First-principles data

[r2SCAN meta-GGA] HfPt4Ta in C2/m: volume = 16.6 A^3/atom
[r2SCAN+rVV10] EuGa2Se2S2 in Cccm: volume = 24.3 A^3/atom
[r2SCAN meta-GGA] AsP2BrO8 in C2/m: volume = 14.0 A^3/atom
[r2SCAN meta-GGA] BiEuNO5 in Cm: volume = 14.0 A^3/atom
[r2SCAN+rVV10] CaS2O3·6H2O in P-1: volume = 9.1 A^3/atom [experiment: volume 9.61 Å³/atom (293 K, diffraction)]
[r2SCAN meta-GGA] CaPd15Y4 in P4/mmm: volume = 17.2 A^3/atom
[r2SCAN meta-GGA] AgGe2Mg2 in P4/mbm: volume = 19.1 A^3/atom
[r2SCAN meta-GGA] In3S6Zr in P21/m: volume = 23.6 A^3/atom
[r2SCAN meta-GGA] In3IrLa in Pnma: volume = 24.1 A^3/atom
[r2SCAN+rVV10] Ge2P2Se6 in Pc: volume = 25.5 A^3/atom
[r2SCAN+rVV10] CsKRhCl6 in P312: volume = 34.3 A^3/atom
[r2SCAN meta-GGA] Rb2Pb4O7 in P-1: volume = 19.2 A^3/atom
[r2SCAN meta-GGA] CoGaSc2Se in P4/nmm: volume = 18.1 A^3/atom
[r2SCAN meta-GGA] AgHfPdZn in F-43m: volume = 16.6 A^3/atom
[r2SCAN meta-GGA] Cu2F4Hg in C2/c: volume = 15.2 A^3/atom
[r2SCAN+rVV10] Ag2Cl8CuU in P2/m: volume = 24.1 A^3/atom
[r2SCAN meta-GGA] AuGaY in Pnma: volume = 20.6 A^3/atom
[r2SCAN meta-GGA] Cu4NiPt2 in P1: volume = 12.6 A^3/atom
[r2SCAN meta-GGA] AgGa2Zr2 in C2/m: volume = 18.8 A^3/atom
[r2SCAN meta-GGA] CaLa6Mg5 in Cmmm: volume = 32.7 A^3/atom
[r2SCAN meta-GGA] Ga2PdY in Cmcm: volume = 18.3 A^3/atom
[r2SCAN meta-GGA] S2ScSr in R-3m: volume = 21.8 A^3/atom
[r2SCAN meta-GGA] CrRh4Zn3 in P4/mmm: volume = 13.3 A^3/atom
[r2SCAN meta-GGA] La2O5Sn in Pbam: volume = 13.6 A^3/atom
[r2SCAN+U] B2CeO6Sc in R-3: volume = 11.7 A^3/atom
[r2SCAN+rVV10] Hf2MgRb2Se6 in C2/m: volume = 28.7 A^3/atom
[r2SCAN meta-GGA] Ga5Ni2Ti in I4/mmm: volume = 13.7 A^3/atom
[r2SCAN+rVV10] acetonitrile in P21/c: volume = 9.6 A^3/atom [experiment: volume 11.06 Å³/atom (201 K, diffraction)]
[r2SCAN meta-GGA] CoIrNbRu in Pmmm: volume = 13.9 A^3/atom
[r2SCAN meta-GGA] O4PuTh in R-3m: volume = 13.9 A^3/atom
[r2SCAN meta-GGA] K2O4PbSn in Pmn21: volume = 20.1 A^3/atom
[r2SCAN meta-GGA] CuZn3 in P63/mmc: volume = 13.1 A^3/atom